Cu2NiSn (Pmmn) | GGA-PBE | enthalpy of formation: -0.02 eV per atom [measured: Cu2NiSn (alloy, Fm-3m): formation enthalpy = -56.39 kJ/mol, or -0.1461 eV/atom (298 K, tin solution drop calorimetry)]